{"formula": "β-zirconium chloronitride", "case": "2D form, 1 ML", "xc": "r²SCAN", "IP [eV]": 6.92}
{"formula": "ordered Sc0.5In0.5N (110)", "sg": "No. 123", "case": "thickness t = 9.1 Å", "xc": "GGA-PBEsol", "IP [eV]": 3.89}
{"formula": "ordered InSe0.5S0.5 (100)", "sg": "No. 31", "case": "thickness t = 6.1 Å", "xc": "GGA-PBE", "IP [eV]": 5.30}
{"formula": "SnGeSb2Te5 (010)", "sg": "No. 8", "case": "thickness t = 6.2 Å", "xc": "HSEsol", "IP [eV]": 4.86}
{"formula": "zinc silicon nitride (ZnSiN2)", "sg": "No. 160", "case": "(11-20) surface, thickness t = 4.6 Å", "xc": "optB88-vdW", "IP [eV]": 5.71}
{"formula": "Ga6P5As (100)", "sg": "No. 5", "case": "thickness t = 5.9 Å", "xc": "HSE06@PBE", "IP [eV]": 5.69}
{"formula": "4H-stannic sulfide", "sg": "No. 186", "case": "2D form, 2 monolayers", "experiment": "SnS2 (P-3m1): ionisation energy = 6.44 eV (single crystal, 300 K, slight surface contamination, possible band bending, XPS)", "xc": "PBE+D3", "IP [eV]": 6.88}
{"formula": "ordered In0.5Al0.5S", "case": "2D form", "xc": "GGA-PBE", "remark": "doubtful", "IP [eV]": 6.63}
{"formula": "ordered In0.75Ga0.25N (010)", "sg": "No. 8", "case": "thickness t = 5.2 Å", "xc": "optB88-vdW", "IP [eV]": 5.32}
{"formula": "CuSrBaO2Br (11-20)", "sg": "No. 160", "case": "thickness t = 8.2 Å", "xc": "revTPSS", "IP [eV]": 2.94}
{"formula": "GaPSe4 (100)", "sg": "No. 82", "case": "thickness t = 12.0 Å", "xc": "GGA-PBE", "IP [eV]": 5.84}
{"formula": "GaAl2As3", "case": "(010) film, about 12 Å thick ({110} on the underlying cubic axes), with Sb for the outermost As", "xc": "HSE06@PBE", "IP [eV]": 4.93}
{"formula": "K2Zn6O7", "sg": "P42/mnm", "case": "(100) surface, 10.8 Å film", "xc": "GGA-PBEsol", "IP [eV]": 5.10}
{"formula": "gold sesquioxide (Au2O3)", "sg": "No. 43", "case": "(010) surface, thickness t = 12.8 Å", "xc": "r²SCAN", "IP [eV]": 6.71}
{"formula": "α-GeSe", "sg": "Pnma", "case": "sheet, 3 layers", "experiment": "GeSe (orthorhombic (GeS-type, Pnma)): ionisation energy = 5.47 eV (photoemission)", "xc": "optB88-vdW", "IP [eV]": 4.74}
{"formula": "ordered Hf0.5Zr0.5O2 (100)", "sg": "No. 119", "case": "thickness t = 6.0 Å", "xc": "HSE06@PBE", "IP [eV]": 7.70}